With PBEsol, we obtain for ordered Zr0.5Ti0.5O2 [No. 12] a mean bond length at the Zr site for 6-fold coordination of 2.068 Å. When PbS (Fm-3m) is measured, the band gap is 0.4 eV (bulk). With r²SCAN, we obtain for galena (lead sulfide) a calculated widest band gap in the vicinity of the Fermi level of 0.635 eV and a calculated HOMO-LUMO energy gap ΔEHL of 0.635 eV. With AM05, we obtain for a Si_Al center in zinc aluminate spinel [No. 227] (12.5% Si doping) a calculated widest band gap in the vicinity of the Fermi level of 3.653 eV and a calculated HOMO-LUMO energy gap ΔEHL of 0.000 eV. With PBE, we obtain for Ga2AlP2As [No. 156] a volume of 22 A^3/atom. With EAM (force field), we obtain for the (010) surface of TaW2 [Fmmm] (11.5 Å film) a surface formation energy of 2.4 J/m2. With HSE06@PBE, we obtain for ordered Si1.5Ge0.5C(100) [No. 5] (14.9-Å-thick slab) a conduction band minimum below the vacuum level of 4.7 eV. With PET-MAD-S 1.6+D3(BJ) (machine-learned potential), we obtain for ordered InTe0.5Se0.5 [No. 8] a formation energy of -0.6 eV/atom. With LDA, we obtain for the (10-10) surface of TiMoN2 [P-3m1] (4.9 Å film) an E_vac − EF of 4.8 eV. In the lab, GaAs (F-43m) shows a = 5.65 Å (300 K) and a density of 5.32 g/cm³ (zincblende, 300 K). Calculations on gallium arsenide (GaAs) with PBEsol yield a unit-cell parameter a of 5.690 Å, a ρ_calc of 5.216 g cm⁻³, a mean nearest-neighbour distance of 2.464 Å and a shortest nearest-neighbor distance of 2.464 Å. With PW91, we obtain for TiMn2Sn(100) [No. 40] (4.4-Å-thick slab) (remark: doubtful) an electronic density of states near the Fermi level (within about 0.2 eV) of 0.993 states/eV per atom, a spin polarization near EF of -36.56 % and a largest atomic spin magnetic moment of 3.107 μ_B. Calculations on the (110) surface of TiVGe4 [F222] (8.6 Å film) with PBEsol yield an E_vac − EF of 4.1 eV. With PBEsol, we obtain for TaVF(010) [No. 8] (4.6-Å-thick slab) (remark: doubtful: it includes the strain energy of another functional's geometry) a surface formation energy of 1.8 J/m2. Experimentally, FeOCl (Pmmn) has a band gap of 1.9 eV. Calculations on iron oxychloride (FeOCl) [No. 59] with rVV10 (remark: not the ground state) yield a calculated band gap Eg of 0.0 eV. Calculations on a Ru_In center (next to 1 As and 3 P) in In3P2As [No. 156] (on 1 of 12 sublattice sites) with LDA (remark: doubtful) yield a cell spin magnetic moment of 0.031 μ_B and a largest atomic spin magnetic moment of 0.013 μ_B. With PBE, we obtain for CoAg [No. 166] a unit-cell parameter a of 2.716 Å, a unit-cell parameter c of 13.71 Å, a ρ_calc of 9.490 g cm⁻³, a mean nearest-neighbour distance of 2.716 Å and a shortest nearest-neighbor distance of 2.716 Å. Calculations on a P_O center (site 2 of 4) in HfZrTi2O8 [No. 35] (6.25% P doping) with PBEsol yield a cell spin magnetic moment of 1 μ_B and a largest atomic spin magnetic moment of 0.318 μ_B. Experiment gives MoTe2 (P63/mmc) an electron affinity of 4.14 eV (film, 5.6 nm, UPS valence edge combined with the Tauc gap). Calculations on a nanosheet of alpha-molybdenum ditelluride (thickness 1 layer) with rev-vdW-DF2 yield a conduction band minimum below the vacuum level of 4.0 eV. With PBE+D3(BJ), we obtain for half-Heusler MgCuBi(110) (11.2-Å-thick slab) an electronic density of states near the Fermi level (within about 0.2 eV) of 0.211 states/eV per atom. Calculations on an As_i⁰ center in InGa2AsSb2 [No. 156] (supercell of 24 atoms) with LDA yield an electronic density of states near the Fermi level (within about 0.4 eV) of 0.180 states/eV per atom. In experiments on LaCuOSe (P4/nmm), a = 4.067, c = 8.797 Å (powder, X-ray diffraction). Calculations on lanthanum copper oxyselenide (LaCuOSe) [No. 129] with PBE yield a unit-cell parameter a of 4.076 Å, a unit-cell parameter c of 8.840 Å, a ρ_calc of 6.725 g cm⁻³, a mean nearest-neighbour distance of 2.456 Å and a shortest nearest-neighbor distance of 2.385 Å. With LDA, we obtain for Nb2W2S5Te3 [No. 6] a calculated band gap Eg of 0.0 eV. Calculations on ordered Cd0.5Zn0.5O(11-20) [No. 160] (3.4-Å-thick slab) with PBEsol yield a surface formation energy of 0.8 J/m2. Calculations on a nanosheet of indium phosphide (InP) [No. 129] (4-layer) with PBE+D3(BJ) (remark: doubtful) yield a total DOS at the Fermi energy of 0.236 states/eV per atom. Experiment gives TiH2 (Fm-3m) a = 4.461 Å (fcc, made under electron beam, 1 Mrad/s, X-ray diffraction) and a density of 3.75 g/cm³ (fcc). With PBEsol, we obtain for δ-titanium hydride [No. 225] a unit-cell parameter a of 4.375 Å, a ρ_calc of 3.957 g cm⁻³, a mean nearest-neighbour distance of 1.894 Å and a shortest nearest-neighbor distance of 1.894 Å. Calculations on a Ga_Cd center (site 2 of 2) in Cd2HgTe3 [No. 156] (25% Ga doping) with PBEsol yield a unit-cell parameter a of 4.629 Å, a unit-cell parameter c of 11.01 Å, a mean dopant-site bond length (CN = 4) of 2.739 Å and a relative variation of the volume per atom of -0.931 %. With r²SCAN, we obtain for Ta2WNb3C3N3 [P31m] an electronic density of states near the Fermi level (within about 0.4 eV) of 0.351 states/eV per atom. Calculations on L21 MnNi2Si(110) (4.0-Å-thick slab) with PBE yield a calculated band gap Eg of 0.0 eV. With r²SCAN, we obtain for a Zr_Ti center in TiTaRu2 [No. 123] (on 1 of 8 sublattice sites) a unit-cell parameter a of 3.120 Å, a unit-cell parameter c of 6.274 Å, a mean dopant-site bond length (CN = 8) of 2.728 Å and a relative variation of the volume per atom of 1.248 %. With PET-MAD-S 1.6 (machine-learned potential), we obtain for ordered W0.5Mo0.5Si2(100) [No. 12] (3.9-Å-thick slab) a surface formation energy of 2.1 J/m2. With PBEsol, we obtain for NaLiTaNbO6 [C2] a volume of 13 A^3/atom. With PBE, we obtain for a neutral Sc vacancy in Sc2PBr3 [P4/mmm] (24-atom cell, from the pure elements) a formation energy of 3.4 eV. With PBEsol, we obtain for ZrV2N3 [No. 164] an electronic density of states near the Fermi level (within about 0.2 eV) of 0.683 states/eV per atom.